At the DFT-PBE level, MnFeGaAs (P21) (+1.5% biaxial strain in the (010) plane) shows a density of states within about 0.2 eV of the Fermi level of 0.629 states/eV per atom, a spin polarisation near the Fermi level of -57.90 % and a largest spin moment on one atom of 1.931 μB.

At the DFT-PBEsol level, CaNi4O8 (R-3m, rhombohedral) shows a density of 4.400 g/cm³, a mean distance to the nearest neighbour of 1.921 Å, a lattice constant a of 5.655 Å, a lattice constant c of 16.47 Å and a mean distance from the Ni site to its 6 nearest neighbours of 1.900 Å.

At the SevenNet-0 (machine-learned potential) level, BaSrHf2O6 (P4/mmm, tetragonal) shows a formation energy of -3.4 eV/atom.

According to DFT-HSE06, CuMn2InTe4 (I-42m) has a calculated band gap of 1.7 eV.

According to PET-OMAD-S (machine-learned potential), CuAsO2 (P21/m, monoclinic) (at p = 4 GPa) has an enthalpy relative to the P3m1 structure of -289.4 meV/atom.

At the DFT-PBEsol level, CoCu3 (Pmmm) (+3% biaxial strain in the (001) plane, other dimensions held) shows a mean distance to the nearest neighbour of 2.498 Å, a shortest distance from Cu to its first shell of neighbours of 2.479 Å and a longest distance from Cu to its first shell of neighbours of 2.581 Å.

At the WC level, RuCu2 (Fm-3m, cubic) (remark: without LO-TO splitting) shows a highest zone-center phonon of 225 cm-1.

At the DFT-PBEsol level, zeta-niobia (-1% axial strain in the [010] direction) shows a calculated smallest direct gap of 2.550 eV. Measurements on unstrained Nb2O5 (orthorhombic, Pbam) find a band gap of 3.5 eV.

At the DFT-PBEsol level, CoFe2O4 (cobalt ferrite) (Fd-3m, cubic) ((001) in-plane biaxial strain of -2%) shows a volume of 9 Å³/atom.

At the DFT-PBE level, Sr2ZrSnO6 (Fm-3m, cubic) (remark: doubtful: it includes the strain energy of another functional's geometry) shows a formation energy of -2.7 eV/atom.

At the DFT-PBE level, Li2ZnSnS4 (I-42m, tetragonal) (+1.5% axial strain in the [100] direction) shows a calculated smallest direct gap of 1.728 eV. As measured, unstrained Li2ZnSnS4 (Pc) has a band gap of 2.87 eV (powder, diffuse reflectance).

At the WC level, α-lithium gallium oxide (-1.2% axial strain in the [11-20] direction) shows an electron effective mass of 0.40 m_e.

According to rev-vdW-DF2, h-BN (P63/mmc) (+1.6% uniaxial strain along [11-20]) has a lattice constant c of 6.553 Å, a density of 2.277 g/cm³, a mean distance to the nearest neighbour of 1.449 Å, a shortest distance from B to its first shell of neighbours of 1.449 Å, a longest distance from B to its first shell of neighbours of 1.463 Å and a mean transverse strain of -0.138 %. Measurements on unstrained BN (h-BN, P63/mmc) find a density of 2.298 g/cm³. Measurements on unstrained BN (hexagonal, graphite-type, P63/mmc) find a = 2.504, c = 6.6 Å.

According to SevenNet-l3i5 (machine-learned potential), MoNb5CN5 (P3m1, trigonal) (at p = 8 GPa) has a volume of 11 Å³/atom.

According to MACE-MPA-0 (machine-learned potential), HfCo3Si4 (Pm, monoclinic) (remark: without LO-TO splitting) has a highest zone-center phonon of 423 cm-1.

At the DFT-PBE level, CrFe2Ni (P4mm, tetragonal) shows a magnetic moment of 1.2 μB/atom.